Calculated properties

With LAK, we obtain for HgNa (R-3m) (at 4 GPa) a mean density of states in a window of roughly ±0.4 eV centred on EF of 0.364 states/eV per atom.
Calculations on AlMn2Si (I4/mmm) (spins ferromagnetic) with DFT-LDA yield a mean density of states in a window of roughly ±0.4 eV centred on EF of 0.729 states/eV per atom, a spin polarisation in the vicinity of the Fermi level of -36.67 % and a largest local spin magnetic moment μ_spin of 1.869 μB.
With DFT (PBEsol), we obtain for InNaO (Pmmm) (at 2.5 GPa) a mean density of states in a window of roughly ±0.4 eV centred on EF of 0.226 states/eV per atom.
Calculations on PdPt3Se8 (R-3m) with r2SCAN-L yield a mean density of states in a window of roughly ±0.4 eV centred on EF of 0.150 states/eV per atom.
With DFT-LDA, we obtain for Al5NbTi6 (P2/m) (+1.5% shear strain between [100] and [010]) a mean density of states in a window of roughly ±0.4 eV centred on EF of 0.862 states/eV per atom.
Calculations on Sn8Ge7Si (P3m1) (+1.5% biaxial strain in the (11-20) plane, other dimensions held) with DFT (PBEsol) yield a mean density of states in a window of roughly ±0.4 eV centred on EF of 0.165 states/eV per atom, an elastic strain energy of 4.375 meV per atom and an average in-plane stress (σxx + σyy)/2 (tensile > 0) of 1.733 GPa.
With DFT (PBEsol), we obtain for Mo2Re2S3Te5 (P3m1) a mean density of states in a window of roughly ±0.4 eV centred on EF of 0.457 states/eV per atom and a largest local spin magnetic moment μ_spin of 0.000 μB.
When ClFeO3Sr2 (P4/nmm) is measured, the ordered moment is 3.93 μB (for Fe, at 4 K, by neutron diffraction, on a powder). Calculations on ClFeO3Sr2 (P4/nmm) (on the lattice of Ca2FeO3Cl) with r2SCAN+D3(BJ) yield a mean density of states in a window of roughly ±0.4 eV centred on EF of 0.159 states/eV per atom, a spin polarisation in the vicinity of the Fermi level of -60.00 % and a largest local spin magnetic moment μ_spin of 3.882 μB.
With HSE06 hybrid DFT, we obtain for Pb6Se5 (C2/m) a mean density of states in a window of roughly ±0.4 eV centred on EF of 0.142 states/eV per atom.
With r2SCAN+D3(BJ), we obtain for MoNbS8Zr2 (Imm2) a mean density of states in a window of roughly ±0.4 eV centred on EF of 0.285 states/eV per atom.
With AM05+SOC, we obtain for C4H12AuN2O6 (C2/c) (on the lattice of C4H12CuN2O6) a mean density of states in a window of roughly ±0.4 eV centred on EF of 0.111 states/eV per atom.
With r2SCAN-L, we obtain for Ni9ZnBi2 (P4/mmm) a mean density of states in a window of roughly ±0.4 eV centred on EF of 0.742 states/eV per atom, a spin polarisation in the vicinity of the Fermi level of -13.47 % and a largest local spin magnetic moment μ_spin of 0.370 μB.
With TASK, we obtain for germanium diphosphide (Pa-3) a mean density of states in a window of roughly ±0.4 eV centred on EF of 0.187 states/eV per atom.
With r2SCAN meta-GGA, we obtain for CGe6Si6Zr (R3m) a mean density of states in a window of roughly ±0.4 eV centred on EF of 0.292 states/eV per atom.
With HSE06 hybrid DFT, we obtain for YLu5Ru4Ni2 (I4/mmm) (at 4.5 GPa) a mean density of states in a window of roughly ±0.4 eV centred on EF of 0.346 states/eV per atom.
Calculations on ReNiSn (P-43m) (at 20 GPa) with DFT (PBEsol) yield a mean density of states in a window of roughly ±0.4 eV centred on EF of 0.874 states/eV per atom and a largest local spin magnetic moment μ_spin of 0.000 μB.
With DFT (PBEsol), we obtain for Ag2AlBa4Zn (C2) a mean density of states in a window of roughly ±0.4 eV centred on EF of 0.867 states/eV per atom and an E − E(Pmm2 order, 50% unlike pairs) of -1.343 meV per atom.
Calculations on CuV11 (Immm) with r2SCAN meta-GGA (remark: doubtful: the average over energy may be far from the value at the Fermi level itself, and can even change the other way) yield a mean density of states in a window of roughly ±0.4 eV centred on EF of 1.188 states/eV per atom.
With DFT (PBEsol), we obtain for MoPt12 (Im-3) a mean density of states in a window of roughly ±0.4 eV centred on EF of 1.101 states/eV per atom.
Calculations on CuInS (R-3m) with r2SCAN meta-GGA (remark: doubtful: the average over energy may be far from the value at the Fermi level itself, and can even change the other way) yield a mean density of states in a window of roughly ±0.4 eV centred on EF of 0.244 states/eV per atom.
Calculations on Cu7MgO8 (Cm) with r2SCAN meta-GGA yield a mean density of states in a window of roughly ±0.4 eV centred on EF of 1.012 states/eV per atom.
Calculations on vanadium trifluoride (Pm-3m) (spins 90° spiral) with r2SCAN meta-GGA yield a mean density of states in a window of roughly ±0.4 eV centred on EF of 0.642 states/eV per atom, a largest local spin magnetic moment μ_spin of 1.528 μB and a relative energy (FM start = 0) of 29.05 meV per V atom.
Calculations on In4Ni3PdSr4 (Pm) (+2% biaxial strain in the (010) plane, other dimensions held) with r2SCAN meta-GGA yield a mean density of states in a window of roughly ±0.4 eV centred on EF of 0.622 states/eV per atom and an average in-plane stress (σxx + σyy)/2 (tensile > 0) of 2.085 GPa.
With DFT (PBEsol), we obtain for AuGe3Pd5 (P6_3/mcm) (at 2.5 GPa) a mean density of states in a window of roughly ±0.4 eV centred on EF of 0.464 states/eV per atom.